When K2Na(CO3)(HCO3)·2H2O (Pnma) is calculated with r2SCAN+rVV10, the largest phonon frequency in the Brillouin zone is 3507 cm-1, the highest LO phonon frequency at Γ is 3507 cm-1, the centroid of the phonon DOS is 800 cm-1, the ΘD from the first moment of the phonon DOS is 1536 K, the largest gap in the vibrational density of states (VDOS) is 1164 cm-1 and the zero-point vibrational energy is 148.9 meV atom⁻¹.
When electrons in CdI2-type MgI2 (P-3m1) is calculated with r2SCAN+SOC, the S at carrier concentration 1e+18 cm⁻³ and T = 900 K is -712 μV/K, the S at carrier concentration 1e+19 cm⁻³ and T = 900 K is -514 μV/K, the S at carrier concentration 1e+20 cm⁻³ and T = 900 K is -317 μV/K and the S at carrier concentration 1e+21 cm⁻³ and T = 900 K is -130 μV/K.
When ordered ZnTe0.5Se0.5 (P3m1) is calculated with r2SCAN and r2SCAN+rVV10, the ωLO,max is 239 cm-1.
When Ba3Al2As4 (Pnma) is calculated with r2SCAN+rVV10, the √⟨u_a²⟩ of Ba at 298 K is 0.113 angstrom, the root-mean-square displacement of barium atoms along b at 298 K is 0.113 angstrom, the u_rms of Ba along c at 298 K is 0.107 angstrom, the √⟨u_a²⟩ of Al at 298 K is 0.100 angstrom, the root-mean-square displacement of aluminum atoms along b at 298 K is 0.094 angstrom and the u_rms of Al along c at 298 K is 0.097 angstrom.
When HfAuIn (F-43m) is calculated with r²SCAN, the dE_g/dT due to thermal expansion at 300 K is -0.02 meV/K, the band gap shift due to zero-point lattice expansion is -2 meV and the ΔEg(300 K) from thermal expansion (incl. zero-point) is -5 meV.
When n-type carriers in Mg5CdS6 (C2/m) is calculated with r2SCAN+SOC, the S at carrier concentration 1e+18 cm⁻³ and T = 900 K is -608 μV/K, the S at carrier concentration 1e+19 cm⁻³ and T = 900 K is -410 μV/K, the S at carrier concentration 1e+20 cm⁻³ and T = 900 K is -219 μV/K and the S at carrier concentration 1e+21 cm⁻³ and T = 900 K is -68 μV/K.
We ran r²SCAN on half-Heusler VRuSb (T/K = 300) and found that its median MFP of heat-carrying phonons is 65 nm, its median group velocity vg of the heat carriers is 2.5 km/s and its median lifetime of the phonons responsible for heat conduction is 20 ps.
When Ba4Mn3O7(BO3) (Amm2) is calculated with r2SCAN+U, the constant-volume specific heat capacity at 298 K is 0.403 J/(g K).
We ran r²SCAN on CaLaO(BO3) (Pnma) and found that its largest phonon frequency in the Brillouin zone is 1323 cm-1, its highest LO phonon frequency at Γ is 1323 cm-1, its centroid of the phonon DOS is 420 cm-1, its ΘD from the first moment of the phonon DOS is 805 K, its largest gap in the vibrational density of states (VDOS) is 263 cm-1 and its zero-point vibrational energy is 78.1 meV atom⁻¹.
We ran HSE06+SOC on electrons in AgCuIn2Se4 (I-4) and found that its S at carrier concentration 1e+18 cm⁻³ and T = 900 K is -332 μV/K and its S at carrier concentration 1e+19 cm⁻³ and T = 900 K is -164 μV/K.
When ordered Mg0.25Hg0.25Zn0.5S (I-42m) is calculated with r²SCAN, the 11 component of the elastic stiffness tensor in Voigt notation is 85.6 GPa, the 12 component of the elastic stiffness tensor in Voigt notation is 57.7 GPa, the 13 component of the elastic stiffness tensor in Voigt notation is 58.7 GPa, the 33 component of the elastic stiffness tensor in Voigt notation is 93.2 GPa, the 44 component of the elastic stiffness tensor in Voigt notation is 33.8 GPa and the 66 component of the elastic stiffness tensor in Voigt notation is 37.1 GPa.
When SnB4O7 (Pmn2_1) is calculated with r²SCAN (remark: signs depend on the cell's orientation), the clamped-ion electro-optic coefficient r33 is -0.17 pm/V, the clamped-ion electro-optic coefficient r42 is 0.58 pm/V, the clamped-ion electro-optic coefficient r13 is 0.50 pm/V, the clamped-ion electro-optic coefficient r51 is 0.51 pm/V and the clamped-ion electro-optic coefficient r23 is 0.57 pm/V.
When n-type carriers in AgZnInSe3 (Cm) is calculated with HSE06+SOC, the S at carrier concentration 1e+18 cm⁻³ and T = 300 K is -216 μV/K and the S at carrier concentration 1e+19 cm⁻³ and T = 300 K is -74 μV/K.
When AuInTe2 (I-42m) is calculated with r2SCAN+rVV10, the atomic volume is 33.4 Å³/atom.
We ran r2SCAN+SOC on Sr3Sc2Bi4 (C2/m) (remark: The undoped crystal's own electrons and holes change the coefficient by 10 μV/K or more up to 10¹⁸ per cm³ at 300 K, up to 10²⁰ at 600 K and up to 10²⁰ at 900 K, and the second set's often at heavier doping and lower temperature too. Those values hang on the gap, and on giving electrons and holes the same relaxation time. r2SCAN usually makes a gap too narrow. HSE06 gives these bands a gap of 0.49 eV) and found that its smallest principal value of intrinsic σ/τ at 300 K is 0.017 ×10¹⁸ per Ω m s, its smallest principal value of intrinsic σ/τ at 600 K is 0.30 ×10¹⁸ per Ω m s and its smallest principal value of intrinsic σ/τ at 900 K is 0.79 ×10¹⁸ per Ω m s.
When Cs2ReCl6 (Fm-3m) is calculated with r2SCAN+rVV10, the root-mean-square displacement of Cs along one axis at 0 K is 0.049 angstrom, the root-mean-square displacement of Re along one axis at 0 K is 0.037 angstrom and the root-mean-square displacement of Cl along one axis at 0 K is 0.061 angstrom.
We ran r²SCAN on alpha-P3N5 (C2/c) and found that its atomic volume is 12.3 Å³/atom. Experimentally, P3N5 (Imm2) has a volume of 9.25 Å³/atom (diffraction).
We ran HSE06+SOC on SrPtSi (P2_13) and found that its intrinsic carrier concentration at 300 K is 1.1e+21 cm⁻³, its intrinsic carrier concentration at 600 K is 1.1e+21 cm⁻³ and its intrinsic carrier concentration at 900 K is 1.1e+21 cm⁻³.
When BaMg2S3 (Immm) (T/K = 600) is calculated with r²SCAN, the lattice thermal conductivity κL of an individual 100 nm crystallite along the a axis is 1.4 W m⁻¹ K⁻¹, the phonon thermal conductivity in the b direction inside one 100 nm grain is 1.8 W m⁻¹ K⁻¹ and the c-axis lattice thermal conductivity of a single 100 nm grain is 1.1 W m⁻¹ K⁻¹.
When BaCuAs (P6_3/mmc) is calculated with r2SCAN+SOC (remark: The undoped crystal's own electrons and holes change the coefficient by 10 μV/K or more up to 10²⁰ per cm³ at 300 K, up to 10²⁰ at 600 K and up to 10²⁰ at 900 K, and the second set's often at heavier doping and lower temperature too. Those values, of which some even have their sign reversed, hang on the overlap, and on giving electrons and holes the same relaxation time. r2SCAN can close a real gap. HSE06 gives these bands a gap of 0.10 eV), the conductivity-to-relaxation-time ratio (undoped, a direction, 300 K) is 19 ×10¹⁸ per Ω m s, the conductivity-to-relaxation-time ratio (undoped, a direction, 600 K) is 23 ×10¹⁸ per Ω m s, the conductivity-to-relaxation-time ratio (undoped, a direction, 900 K) is 29 ×10¹⁸ per Ω m s, the ratio of c-axis electrical conductivity to relaxation time at 300 K without doping is 6.8 ×10¹⁸ per Ω m s, the ratio of c-axis electrical conductivity to relaxation time at 600 K without doping is 8.0 ×10¹⁸ per Ω m s and the ratio of c-axis electrical conductivity to relaxation time at 900 K without doping is 9.4 ×10¹⁸ per Ω m s.
We ran r²SCAN on KLiO (Cmce) and found that its largest phonon frequency in the Brillouin zone is 702 cm-1, its highest LO phonon frequency at Γ is 694 cm-1, its centroid of the phonon DOS is 303 cm-1, its ΘD from the first moment of the phonon DOS is 581 K, its largest gap in the vibrational density of states (VDOS) is 37 cm-1 and its zero-point vibrational energy is 56.3 meV atom⁻¹.
When SbB2O4F (P3_2) is calculated with r²SCAN (remark: without LO-TO splitting), the top zone-centre optical mode is 1127 cm-1.
We ran r2SCAN+SOC on free holes in ZnSeO3·H2O (P2_1/c) and found that its S at carrier concentration 1e+18 cm⁻³ and T = 900 K is 826 μV/K, its S at carrier concentration 1e+19 cm⁻³ and T = 900 K is 628 μV/K, its S at carrier concentration 1e+20 cm⁻³ and T = 900 K is 429 μV/K and its S at carrier concentration 1e+21 cm⁻³ and T = 900 K is 232 μV/K.
We ran HSE06+SOC on free holes in In3SbS6 (P2_1/m) and found that its S at carrier concentration 1e+18 cm⁻³ and T = 300 K is 626 μV/K, its S at carrier concentration 1e+19 cm⁻³ and T = 300 K is 428 μV/K, its S at carrier concentration 1e+20 cm⁻³ and T = 300 K is 234 μV/K and its S at carrier concentration 1e+21 cm⁻³ and T = 300 K is 67 μV/K.